GGA-PBEsol gives Cs4Ca4AsPSb2 (Aem2) (at 1.5 GPa) a cell volume per atom of 36.0 Å3/atom.
r²SCAN predicts that CaWMnP2 (I-4m2) (remark: doubtful: it relaxed to a cell whose proportions differ from the given one's by over 8%) has an enthalpy of formation of -0.67 eV per atom.
PET-MAD-S 1.6 (machine-learned potential) gives KInTe (Cmcm) an enthalpy of formation of -0.88 eV per atom.
GGA-PBEsol gives RuIn2 (Fddd) a cell volume per atom of 17.9 Å3/atom.
LAK predicts that Sr3MgFe2O9 (P-3m1) (-3% biaxial strain in the (0001) plane) has a directionally averaged hole effective mass (harmonic mean) of 1.232 m_0 and a maximum site-projected spin moment of 2.566 μ_B.
r²SCAN gives Y8Pd (P-62m) a D(E) averaged from about 0.2 eV below to about 0.2 eV above E_F of 1.193 states/eV per atom.
Experimentally, CdGeAs2 (I-42d) has a C44 of 43.2 GPa (single crystal), a Poisson's ratio of 0.32, a longitudinal speed of sound of 3.78 km/s and a Debye temperature of 241 K (calorimetric, specific heat). MACE-MPA-0 (machine-learned potential) gives chalcopyrite cadmium germanium arsenide (I-42d) an elastic tensor component C44 of 25.18 GPa, a Poisson's ratio (Voigt–Reuss–Hill average) of 0.342, a speed of sound (longitudinal, polycrystalline) of 3.884 km s⁻¹, an aggregate shear-wave velocity V_S of 1.905 km s⁻¹ and a Debye temperature from elastic constants of 214.1 K.
r²SCAN predicts that half-Heusler TiNiGe (F-43m) has an electron effective mass of 0.94 m_0.